Computed values

perovskite LaNiO<sub>3</sub> [R-3c] was studied in r²SCAN, where its maximum local magnetic moment equals 0.98 Bohr magnetons, its net magnetization equals 0.21 T, its abs((N_↑ − N_↓)/(N_↑ + N_↓)) at E<sub>F</sub> equals 100 % and its min(E<sub>non</sub>-FM) − E<sub>FM</sub> equals 12 meV per magnetic atom.
NaBiFeTaO<sub>6</sub> [R3] was studied in r2SCAN+U, where its maximum local magnetic moment equals 3.97 Bohr magnetons, its net magnetization equals 0.00 T and its min(E<sub>non</sub>-FM) − E<sub>FM</sub> equals -15 meV per magnetic atom.
Within HSE, Cu<sub>3</sub>O<sub>2</sub> [Cmmm] is found to have a maximum local magnetic moment of 0.71 Bohr magnetons, a net magnetization of 0.00 T and a min(E<sub>non</sub>-FM) − E<sub>FM</sub> of -11 meV per magnetic atom.
ScMnPd<sub>2</sub> [P4/mmm] was studied in r²SCAN, where its maximum local magnetic moment equals 4.23 Bohr magnetons, its net magnetization equals 0.00 T, its abs((N_↑ − N_↓)/(N_↑ + N_↓)) at E<sub>F</sub> equals 0.00 % and its min(E<sub>non</sub>-FM) − E<sub>FM</sub> equals -15 meV per magnetic atom.
FeZn<sub>3</sub> [R-3m] was studied in r²SCAN, where its maximum local magnetic moment equals 2.73 Bohr magnetons, its net magnetization equals 0.11 T, its abs((N_↑ − N_↓)/(N_↑ + N_↓)) at E<sub>F</sub> equals 1 % and its min(E<sub>non</sub>-FM) − E<sub>FM</sub> equals -25 meV per magnetic atom.
Measurements on Sr2Fe2O5 (Pnma) find an ordered moment of 4.5 μB (for Fe, 77 K). Within r2SCAN+U, Sr<sub>2</sub>Fe<sub>2</sub>O<sub>5</sub> [Ima2] is found to have a maximum local magnetic moment of 3.89 Bohr magnetons, a net magnetization of 0.00 T and a min(E<sub>non</sub>-FM) − E<sub>FM</sub> of -238 meV per magnetic atom.
Al2VS4 [P-3m1] was studied in r2SCAN+rVV10, where its maximum local magnetic moment equals 2.28 Bohr magnetons, its net magnetization equals 0.00 T and its min(E<sub>non</sub>-FM) − E<sub>FM</sub> equals -112 meV per magnetic atom.
FeSn<sub>2</sub>SbO<sub>8</sub> [Immm] was studied in r2SCAN+U, where its maximum local magnetic moment equals 4.02 Bohr magnetons, its net magnetization equals 0.00 T and its min(E<sub>non</sub>-FM) − E<sub>FM</sub> equals -19 meV per magnetic atom.
Within r²SCAN, Ti<sub>3</sub>Be<sub>7</sub>Si<sub>2</sub> [R3m] is found to have a maximum local magnetic moment of 0.29 Bohr magnetons, a net magnetization of 0.00 T, an abs((N_↑ − N_↓)/(N_↑ + N_↓)) at E<sub>F</sub> of 0.00 % and a min(E<sub>non</sub>-FM) − E<sub>FM</sub> of -7.2 meV per magnetic atom.
NbI3 [Pmmn] was studied in r2SCAN+rVV10, where its maximum local magnetic moment equals 0.58 Bohr magnetons, its net magnetization equals 0.00 T and its min(E<sub>non</sub>-FM) − E<sub>FM</sub> equals -12 meV per magnetic atom.
Within r2SCAN+U, Co<sub>2</sub>Pt<sub>3</sub>O<sub>8</sub> [C2/m] is found to have a maximum local magnetic moment of 2.51 Bohr magnetons, a net magnetization of 0.00 T and a min(E<sub>non</sub>-FM) − E<sub>FM</sub> of -9.5 meV per magnetic atom.
Ti<sub>2</sub>Si<sub>2</sub>O<sub>7</sub> [C2/m] was studied in r2SCAN+U, where its maximum local magnetic moment equals 0.73 Bohr magnetons, its net magnetization equals 0.00 T and its min(E<sub>non</sub>-FM) − E<sub>FM</sub> equals -10 meV per magnetic atom.
Within r2SCANh, Ca<sub>2</sub>FeOsO<sub>6</sub> [P2<sub>1</sub>/c] is found to have a maximum local magnetic moment of 3.86 Bohr magnetons, a net magnetization of 0.00 T and a min(E<sub>non</sub>-FM) − E<sub>FM</sub> of -232 meV per magnetic atom.
NiCr<sub>2</sub>O<sub>7</sub> [P-1] was studied in r2SCAN+U (remark: the magnetic order is undecided), where its maximum local magnetic moment equals 1.67 Bohr magnetons, its net magnetization equals 0.00 T and its min(E<sub>non</sub>-FM) − E<sub>FM</sub> equals 0.0 meV per magnetic atom.
Within r²SCAN, CuVF<sub>4</sub> [P2<sub>1</sub>/c] is found to have a maximum local magnetic moment of 1.77 Bohr magnetons, a net magnetization of 0.34 T and a min(E<sub>non</sub>-FM) − E<sub>FM</sub> of 30 meV per magnetic atom.
Ti<sub>3</sub>Se<sub>4</sub> [P6<sub>3</sub>/m] was studied in r²SCAN, where its maximum local magnetic moment equals 0.60 Bohr magnetons, its net magnetization equals 0.00 T, its abs((N_↑ − N_↓)/(N_↑ + N_↓)) at E<sub>F</sub> equals 9 % and its min(E<sub>non</sub>-FM) − E<sub>FM</sub> equals -4 meV per magnetic atom.
Within r²SCAN, Fe4AsTe3 [P-43m] is found to have a maximum local magnetic moment of 3.23 Bohr magnetons and a net magnetization of 0.00 T.
Within r²SCAN, Ca3Cr2Si3O12 [Ia-3d] is found to have a maximum local magnetic moment of 2.44 Bohr magnetons, a net magnetization of 0.00 T and a min(E<sub>non</sub>-FM) − E<sub>FM</sub> of -2 meV per magnetic atom.
Within r2SCAN+U, Tm<sub>2</sub>Cu(SO<sub>4</sub>)<sub>2</sub>(TeO<sub>3</sub>)<sub>2</sub> [P-1] (remark: 4f moments left out) is found to have a maximum local magnetic moment of 0.72 Bohr magnetons, a net magnetization of 0.00 T and a min(E<sub>non</sub>-FM) − E<sub>FM</sub> of -2 meV per magnetic atom.
Within r²SCAN, Fe8Sn [R-3] is found to have a maximum local magnetic moment of 2.80 Bohr magnetons, a net magnetization of 2.14 T, an abs((N_↑ − N_↓)/(N_↑ + N_↓)) at E<sub>F</sub> of 32 % and a min(E<sub>non</sub>-FM) − E<sub>FM</sub> of 258 meV per magnetic atom.
Hf<sub>2</sub>MoO<sub>6</sub> [P-1] was studied in r2SCAN+U (remark: the magnetic order is undecided), where its maximum local magnetic moment equals 1.15 Bohr magnetons, its net magnetization equals 0.23 T and its min(E<sub>non</sub>-FM) − E<sub>FM</sub> equals 0.0 meV per magnetic atom.
Within r2SCAN+U, PbVO<sub>3</sub> [P2<sub>1</sub>/m] is found to have a maximum local magnetic moment of 0.71 Bohr magnetons, a net magnetization of 0.00 T and a min(E<sub>non</sub>-FM) − E<sub>FM</sub> of -0.7 meV per magnetic atom.
Within r²SCAN, CoRuSi2 [R3] is found to have a maximum local magnetic moment of 0.99 Bohr magnetons, a net magnetization of 0.24 T, an abs((N_↑ − N_↓)/(N_↑ + N_↓)) at E<sub>F</sub> of 60 % and a min(E<sub>non</sub>-FM) − E<sub>FM</sub> of 14 meV per magnetic atom.
Cu<sub>5</sub>Pt<sub>4</sub>O<sub>9</sub> [I-42m] was studied in r2SCAN+U, where its maximum local magnetic moment equals 0.64 Bohr magnetons, its net magnetization equals 0.00 T and its min(E<sub>non</sub>-FM) − E<sub>FM</sub> equals -26 meV per magnetic atom.
Experiment gives LiCrTe2 (P-3m1) an ordered moment of 2.36 μB (for Cr, 4 K, neutron powder diffraction). LiCrTe<sub>2</sub> [I4<sub>1</sub>/amd] was studied in r²SCAN, where its maximum local magnetic moment equals 3.36 Bohr magnetons, its net magnetization equals 0.38 T, its abs((N_↑ − N_↓)/(N_↑ + N_↓)) at E<sub>F</sub> equals 54 % and its min(E<sub>non</sub>-FM) − E<sub>FM</sub> equals 22 meV per magnetic atom.
Within r²SCAN, Mn<sub>5</sub>FeAs<sub>4</sub> [I222] is found to have a maximum local magnetic moment of 3.98 Bohr magnetons, a net magnetization of 0.00 T and a min(E<sub>non</sub>-FM) − E<sub>FM</sub> of -335 meV per magnetic atom.
Within r²SCAN, Li<sub>2</sub>NiPt<sub>3</sub> [P-62m] is found to have a maximum local magnetic moment of 0.94 Bohr magnetons, a net magnetization of 0.16 T, an abs((N_↑ − N_↓)/(N_↑ + N_↓)) at E<sub>F</sub> of 21 % and a min(E<sub>non</sub>-FM) − E<sub>FM</sub> of 8 meV per magnetic atom.
AgCrVO3F3 [Pnma] was studied in r2SCAN+U, where its maximum local magnetic moment equals 2.37 Bohr magnetons, its net magnetization equals 0.00 T and its min(E<sub>non</sub>-FM) − E<sub>FM</sub> equals -3.7 meV per magnetic atom.
Ca<sub>2</sub>Y [I4/mmm] was studied in GGA-PBEsol, where its maximum local magnetic moment equals 0.38 Bohr magnetons, its net magnetization equals 0.10 T, its abs((N_↑ − N_↓)/(N_↑ + N_↓)) at E<sub>F</sub> equals 33 % and its min(E<sub>non</sub>-FM) − E<sub>FM</sub> equals 9 meV per magnetic atom.
LiTaNb2HO3 [P4/mmm] was studied in r²SCAN, where its maximum local magnetic moment equals 0.22 Bohr magnetons, its net magnetization equals 0.00 T, its abs((N_↑ − N_↓)/(N_↑ + N_↓)) at E<sub>F</sub> equals 0.00 % and its min(E<sub>non</sub>-FM) − E<sub>FM</sub> equals -4 meV per magnetic atom.
Within r²SCAN, TiNbS<sub>3</sub> [R-3] is found to have a maximum local magnetic moment of 0.88 Bohr magnetons, a net magnetization of 0.00 T, an abs((N_↑ − N_↓)/(N_↑ + N_↓)) at E<sub>F</sub> of 0.00 % and a min(E<sub>non</sub>-FM) − E<sub>FM</sub> of -8 meV per magnetic atom.
orthorhombic CuTa<sub>2</sub>O<sub>6</sub> was studied in r2SCAN+U (remark: the magnetic order is undecided), where its maximum local magnetic moment equals 0.71 Bohr magnetons, its net magnetization equals 0.00 T and its min(E<sub>non</sub>-FM) − E<sub>FM</sub> equals -2 meV per magnetic atom.